Simulation summary

Crystal & Space group & System & experiment & Functional & Remark & Result \\
\hline
C2F6Br5SeTa & Cmc21 & - & - & r2SCAN+rVV10 & - & calculated smallest direct gap 2.441 eV \\
DyCu2Pb2 & I4/mmm, tetragonal & - & - & DFT-PBEsol & - & DOS spin polarization near EF -82.01 %; maximum atom-resolved spin moment 4.472 μ_B \\
HfTiW2Si4 & Pmmm, orthorhombic & - & - & DFT-r2SCAN & - & density ρ 9.799 g cm⁻³; mean NN distance 2.567 Å; lattice parameter a 3.380 Å; lattice parameter b 4.516 Å; cell length c 7.842 Å; ⟨d⟩ from the W site to its 12 NNs 2.800 Å \\
C14H10Al2Cl4O4 & P-1 & - & volume = 13.42 Å³/atom (100 K, diffraction) & vdW-DF3-opt2 & - & atomic volume 12.9 Å^3/atom \\
CaY2O4 & Fd-3m, cubic & - & - & DFT-HSE06 & - & atomic volume 15.7 Å^3/atom \\
Pd5Cu3 & P4/mmm, tetragonal & +0.75% shear deformation between [100] and [001] & - & OFR2 & - & DOS near EF (about ±0.2 eV) 1.103 states/eV per atom \\
Sc4RhCu2In & R-3m, rhombohedral & - & - & DFT-r2SCAN & - & formation energy -0.54 eV atom⁻¹ \\
Gd3Al5O12 (gadolinium aluminum garnet) & Ia-3d, cubic & lattice parameters set to Gd3Ga5O12 values & - & DFT-PBEsol & - & Voigt-Reuss-Hill Poisson ratio ν_VRH 0.221; longitudinal sound speed in the polycrystalline material 6.679 km/s; transverse wave speed cT in a polycrystalline solid 3.999 km/s; ΘD (elastic) 579.2 K \\
NICl6 & P-421m & - & - & rev-vdW-DF2 & - & atomic volume 28.7 Å^3/atom \\
hcp Al & P63/mmc & -1.6% uniaxial strain along [0001] & unstrained Al (Fm-3m): volume = 16.60 Å³/atom (diffraction) & DFT-PBEsol & doubtful: the k-mesh, or the interpolation on it, may be too coarse & atomic volume 16.1 Å^3/atom \\
Fe3N (triiron nitride) & P6322, hexagonal & +−+− spin arrangement & Fe3N (P6322): ordered moment = 2.2 μB (powder, for Fe, 4.2 K, time-of-flight neutron diffraction) & WC & - & maximum atom-resolved spin moment 1.506 μ_B; energy relative to the FM-initialized state 157.1 meV per Fe atom \\
Hg3AlSn4 & Cmmm, orthorhombic & - & - & DFT-PBEsol & - & formation energy 0.03 eV atom⁻¹ \\
Rh3Ni3Ag2Al8 & P4/mmm & - & - & DFT-PBEsol & - & elastic modulus C33 176.9 GPa; elastic modulus C44 99.60 GPa; Voigt-Reuss-Hill Poisson ratio ν_VRH 0.342; longitudinal sound speed in the polycrystalline material 5.832 km/s; transverse wave speed cT in a polycrystalline solid 2.855 km/s; ΘD (elastic) 402.6 K \\
Tl2AgSb & Amm2 & at 2 GPa & - & DFT-PBEsol & - & atomic volume 26.2 Å^3/atom \\
SrLaRu2Ge2 & P4mm & +6.75% shear strain between [100] and [001] & - & DFT-PBEsol & - & DOS near EF (about ±0.2 eV) 0.744 states/eV per atom; strain energy per atom 7.490 meV/atom; shear stress σs 1.571 GPa \\
cubic cobalt(II) oxide & Fm-3m, cubic & -0.8% (110) biaxial strain & unstrained CoO (Fm-3m): volume = 9.68 Å³/atom (diffraction) & rigid-ion Morse (force field) & not the ground state & atomic volume 9.4 Å^3/atom \\
Sc4ZrCd5 & P4/mmm, tetragonal & - & - & DFT-r2SCAN & - & elastic modulus C33 96.66 GPa; elastic modulus C44 66.05 GPa; Voigt-Reuss-Hill Poisson ratio ν_VRH 0.295; longitudinal sound speed in the polycrystalline material 4.471 km/s; transverse wave speed cT in a polycrystalline solid 2.411 km/s; ΘD (elastic) 287.0 K \\
K2SBr3F3 & Fmm2, orthorhombic & - & - & SevenNet-0 (machine-learned potential) & doubtful: it relaxed to a cell whose proportions differ from the given one's by over 8%; without LO-TO splitting & top zone-centre optical mode 509 cm^-1 \\
brookite (titanium dioxide) & - & +0.75% (001) biaxial strain & unstrained TiO2 (anatase, I41/amd): hole mass = 0.8 m_e (298 K) & GFN1-xTB (tight binding) & - & hole effective mass (harmonic mean over directions) 3.045 m_e; strain energy per atom 0.949 meV/atom; direction-averaged in-plane stress σip (positive for tension) 2.032 GPa \\
InGa6As3Sb4 & R3m, rhombohedral & -1% (0001) biaxial strain & - & DFT-r2SCAN & - & lattice parameter a 4.202 Å; cell length c 73.31 Å; density ρ 5.532 g cm⁻³; mean NN distance 2.554 Å; shortest Ga–X distance (X in the first shell) 2.453 Å; maximum first-shell bond length around gallium 2.662 Å \\
Li2N2C2SO & Pm, monoclinic & - & - & TASK & doubtful & electron band mass 1.07 m_e \\
Nb5Ir & Cmmm, orthorhombic & - & - & LDA (VWN) & - & DOS near EF (about ±0.2 eV) 0.608 states/eV per atom \\
SbAlCl6 & C2/m, monoclinic & -1% (010) biaxial strain & - & HSE06+D3 & - & calculated energy band gap 4.54 eV \\
Lu5TiZn6 & Immm, orthorhombic & - & - & r2SCAN+D3(BJ)-ATM & - & DOS near EF (about ±0.4 eV) 0.597 states/eV per atom; DOS spin polarization near EF 0.02 %; maximum atom-resolved spin moment 1.258 μ_B \\
Zr3TiTa2Ge4 & Amm2, orthorhombic & - & - & PET-MAD-S 1.6 (machine-learned potential) & - & formation energy -0.74 eV atom⁻¹ \\
PtCu6In & P-6m2, hexagonal & under 5 GPa pressure & - & MACE-MPA-0 (machine-learned potential) & - & atomic volume 13.1 Å^3/atom \\
rock-salt indium nitride & Fm-3m, cubic & - & bulk modulus = 163 GPa (rock-salt, high-pressure phase, zero-pressure value, energy-dispersive XRD) & rev-vdW-DF2 & - & bulk elastic modulus 160 GPa \\
CoPd2PtS6 & R-3, rhombohedral & - & - & HISS & - & calculated energy band gap 0.00 eV \\
K4CdAsP & R3m, rhombohedral & - & - & PET-OMat-S (machine-learned potential) & - & elastic modulus C44 4.72 GPa; Voigt-Reuss-Hill Poisson ratio ν_VRH 0.295; longitudinal sound speed in the polycrystalline material 3.277 km/s; transverse wave speed cT in a polycrystalline solid 1.766 km/s; ΘD (elastic) 174.3 K \\
Mg3Hg2SeTe4 & R3m & +1% biaxial strain in the (0001) plane & - & DFT-r2SCAN & - & hole effective mass (harmonic mean over directions) 0.216 m_e; strain energy per atom 1.520 meV/atom; direction-averaged in-plane stress σip (positive for tension) 0.742 GPa \\
CuAl2GeO6 & P-3m1, trigonal & - & - & HSE06+D3(BJ) & - & maximum atom-resolved spin moment 0.784 μ_B \\
Li2GeF6 (lithium hexafluorogermanate) & R3, rhombohedral & - & - & DFT-r2SCAN & - & formation energy -2.96 eV atom⁻¹ \\